Simulation summary

Formula; Space group; System; Method; Remark; Result; observed
rhombohedral Ba2FeAg; R3m; -; HSE; -; largest single-site spin moment (m_max) 3.375 μB; -
CuCNSe; P63mc; on the lattice of CuCNS; r2SCAN+D3(BJ); -; static relative permittivity 6.4; -
monoclinic ordered Zr0.5Ti0.5S3; Pm; -; SCAN+rVV10; -; volume 19.8 Å3/atom; -
orthorhombic SnZn3Se2Te2; Amm2; -; LDA; -; bulk elastic modulus 50 GPa; -
rhombohedral CsBiIn2Br6; R3; -; WC; -; "hole effective mass m_h* harmonically averaged over directions 0.909 mₑ; C11 15.19 GPa; C12 15.01 GPa; C13 11.81 GPa; C33 14.55 GPa"; -
trigonal Li3LaBi2; P-3m1; -; PET-OMat-S (machine-learned potential); -; lowest zone-centre optic mode frequency (negative when imaginary) 60.64 cm⁻¹; -
trigonal LaPtBiO6; P312; -; HISS; -; "C13 109.7 GPa; C33 168.3 GPa; C44 65.48 GPa; Poisson's ratio (Hill) 0.329; polycrystalline longitudinal elastic wave velocity v_l 5.278 km s⁻¹; polycrystalline transverse sound velocity 2.666 km s⁻¹"; -
orthorhombic ScTiW; Imma; -; SCAN; -; electronic density of states near the Fermi level (within about 0.2 eV) 1.942 states/eV per atom; -
tetragonal BaMn2Sb2; I4/mmm; +2% [100] uniaxial strain; PBEsol+SOC; not the ground state; "electronic density of states near the Fermi level (within about 0.2 eV) 0.873 states/eV per atom; largest single-site spin moment (m_max) 3.396 μB; maximum absolute local orbital moment 0.051 μB"; unstrained BaMn2Sb2 (tetragonal ThCr2Si2-type, I4/mmm): ordered moment = 3.83 μB (single crystal, for Mn, 6 K, single-crystal neutron diffraction)
rhombohedral ordered Ge0.25Si0.75; R3m; biaxially strained by -1.6% in the (0001) plane; HSE; -; theoretical band gap 0.95 eV; -
Cs3Rb5Se4; Pm; -; SCAN; -; effective mass of electrons 0.30 mₑ; -
orthorhombic ordered In0.2Al0.8Sb; Imm2; -; HSE; -; "theoretical direct band gap 1.717 eV; hole effective mass m_h* harmonically averaged over directions 0.213 mₑ"; -
Ti2VSi6; C222; -; LAK; -; theoretical band gap 0.00 eV; -
RbYS2; P63/mmc; -; WC; without LO-TO splitting; highest-frequency Γ mode without LO–TO splitting 309 cm⁻¹; -
tetragonal Ta3Tl; P4/mmm; under 4.5 GPa; LDA; -; volume 17.8 Å3/atom; -
TiAl3-type Pd3In; -; -; r²SCAN; without LO-TO splitting; highest-frequency Γ mode without LO–TO splitting 199 cm⁻¹; -